First-principles data

CdGe2Sn3Se6 (C2/m) was studied in HSE (remark: doubtful: it includes the strain energy of another functional's geometry), where its formation energy referenced to the P4/mmm phases of CdSnSe2 and GeSnSe2 equals 2.616 meV/atom. monoclinic strontium chromium niobium oxide (Sr2CrNbO6) (No. 12) (at a pressure of 2 GPa) was studied in r²SCAN (remark: not the ground state), where its volume equals 12 Å³ per atom. orthorhombic intermetallic MnPt5 (No. 65) was studied in MS-B86bl, where its density of states N(E) averaged over approximately E_F ± 0.2 eV equals 0.941 states/eV per atom, its spin polarisation near the Fermi level equals 17.17 % and its largest atomic spin magnetic moment equals 4.000 Bohr magnetons. Within GGA-PBEsol, eta-AuSn4 (No. 68) (under uniaxial strain of +0.8% in the [100] direction) is found to have a volume of 25 Å³ per atom. Experimentally, unstrained AuSn4 (Aea2) has a volume of 24.84 Å³/atom (diffraction).